Simulation summary

NaAsF₆ [Fm3̄m] was studied in AM05, where its V/N equals 16.8 Å³ per atom.

CaSO₄ [F4̄3m] (+1% uniaxial strain along [001]) was studied in MACE-MPA-0+D3(BJ) (machine-learned potential), where its V/N equals 25.4 Å³ per atom. Experiment gives unstrained CaSO4 (Cmcm) a volume of 12.73 Å³/atom (diffraction).

Within MACE-MPA-0 (machine-learned potential), GeSiO4 [Cmmm] is found to have a polycrystalline shear modulus in the Voigt-Reuss-Hill approximation of 166.9 GPa, a polycrystalline Young's modulus (Hill) of 408.4 GPa, a Voigt-Reuss-Hill Poisson ratio ν_VRH of 0.223, an isotropic aggregate VP of 9.548 km s⁻¹, an aggregate shear-wave velocity VS of 5.700 km s⁻¹ and a Debye temperature derived from elastic moduli of 907.3 K.

AgHgO [P4/mmm] was studied in PBE, where its stiffness matrix element C44 equals -1.63 GPa.

Within r²SCAN+D3(BJ), Li₂S [P4₂/mnm] (remark: doubtful) is found to have a D_calc of 1.452 g/cc, a unit-cell parameter a of 5.199 angstrom and a lattice constant c of 3.887 angstrom. Experimentally, Li2S (fluorite, Fm-3m) has a density of 1.63 g/cm³ (X-ray).

ZnCd₃S₄ [Pm] (P1 order with 42% unlike pairs) was studied in HSE06 (remark: doubtful: it includes the strain energy of another functional's geometry), where its energy per atom referenced to the Cm atomic arrangement equals -3.371 meV per atom.

rhombohedral BaTiO3 [R3m] (-3% biaxial strain in the (0001) plane) was studied in GLLB-SC (remark: doubtful: the result may have an error that comes from the set-up or the analysis), where its harmonic mean of the directional hole effective masses equals 1.282 m_0.

Within LDA, wurtzite BP is found to have a stiffness matrix element C13 of 30.25 GPa, a stiffness matrix element C33 of 481.9 GPa, a stiffness matrix element C44 of 137.8 GPa, a Voigt-Reuss-Hill Poisson ratio ν_VRH of 0.138, a calculated Vickers hardness (empirical relation) of 25.52 GPa and an isotropic aggregate VP of 11.47 km s⁻¹. In the lab, BP (F-43m) shows a Poisson's ratio of 0.19. In the lab, BP (sphalerite, F-43m) shows a Knoop hardness of 3200 kgf/mm².